Crystal	Space group	System	Method	Remark	Result	experimental value
VMoF6	R-3	+2.25% uniaxial strain along [11-20]	OFR2	-	largest local magnetic moment (spin contribution) 2.479 μ_B	-
CoC2N2S2	C2/m	at 1.5 GPa	r2SCAN+rVV10	without LO-TO splitting	top zone-centre optical mode 2179 1/cm	-
CrGe	P213	+1% biaxial strain in the (001) plane	HISS	doubtful	strain energy per atom 0.684 meV per atom; mean in-plane normal stress in the tension-positive convention 0.578 GPa	-
RbI2	I4/mmm	-	mBEEF	-	E_form -1.3 eV atom⁻¹	-
LaGa3Al4	P4/mmm	-	DFT-r2SCAN	-	crystal density 4.767 g/cm³; mean NN distance 2.671 Å; unit-cell edge length a 4.554 Å; lattice parameter c 7.660 Å; mean distance d_avg of the 16 nearest atoms from the La site 3.415 Å	-
BeCdHg2Te4	P-42m	-	DFT-r2SCAN	-	minimum optical phonon frequency ω_min at the Γ point (imaginary modes negative) 18.44 1/cm; average κL at 300 K 1.330 W m-1 K-1; lattice thermal conductivity κ⊥ (normal to c) at 300 K 1.425 W m-1 K-1; average lattice thermal conductivity of the isotopically pure crystal at 300 K 1.337 W m-1 K-1	-
thortveitite-type In2Ge2O7	-	-	SCAN+rVV10	-	V/N 13 Å³/atom	volume 12.73 Å³/atom (300 K, diffraction)
Sn3GeO4	R3	-	rMS-RPBEl	-	formation energy referenced to the P213 phases of SnO and GeO -7.397 meV per atom	-
Ru3ZnGa2	P4/mmm	-	DFT-PBEsol	-	calculated band gap 0.0 eV	-
SrCa2As2	P-3m1	+2.4% biaxial strain in the (0001) plane	DFT-r2SCAN	-	strain energy per atom 7.828 meV per atom; mean in-plane normal stress in the tension-positive convention 1.642 GPa	-
Al2GaN3	R3	-	DFT-HSE06	-	calculated direct gap Eg,dir 4.724 eV	Al2GaN3 (alloy, P63mc): band gap 4.87 eV (film, optical transmittance and reflectance)
MgCdZn5S7	R3m	-	DFT-HSE06	-	calculated band gap 2.9 eV	-
MgCu2S2	P-3m1	-	DFT-HSE06	-	calculated band gap 2.1 eV	-
MgBeCd4Se2Te4	C2	-1% uniaxial strain along [010]	DFT-r2SCAN	-	V/N 30 Å³/atom	-
TiNbO4	I-4m2	+2% uniaxial strain along [001]	r2SCAN-L	-	density of states within about 0.2 eV of the Fermi energy 0.531 states/eV per atom; degree of spin polarisation around EF 78.00 %; largest local magnetic moment (spin contribution) 0.483 μ_B; strain energy per atom 1.398 meV per atom; uniaxial normal stress (compression negative) 1.954 GPa	-
CrIr3	Pm-3m	+2% uniaxial strain along [111]	DFT-r2SCAN	-	minimum optical phonon frequency ω_min at the Γ point (imaginary modes negative) 120.0 1/cm	-
Mg3HgS4	P-43m	-	DFT (LDA)	-	V/N 22 Å³/atom	-
Zr2InS4	P2/m	-	optB86b-vdW	-	density of states within about 0.2 eV of the Fermi energy 0.345 states/eV per atom	-
In3P2Sb	I-4m2	-	PET-OMat-S (machine-learned potential)	without LO-TO splitting	top zone-centre optical mode 282 1/cm	In3P2Sb (alloy, F-43m): highest zone-centre phonon 295 cm⁻¹ (film, room-temperature Raman scattering)
ZrSnO4	Cmmm	-	vdW-DF-cx	-	V/N 13 Å³/atom	-
AlBN2	P-4m2	at 2.5 GPa	DFT (LDA)	-	calculated direct gap Eg,dir 2.987 eV	-
Na2ScPS4	P2/m	-	MACE-MPA-0 (machine-learned potential)	-	V/N 20 Å³/atom	-
HfPbO4	P-421m	-	DFT-HSE06	-	calculated direct gap Eg,dir 2.441 eV	-
TiAl3-type VPt3	-	-	HSEsol	-	magnetic moment per atom 0.3 Bohr magnetons per atom	saturation moment per atom 0.025 μB (4.2 K, high-field magnetization to 150 kOe)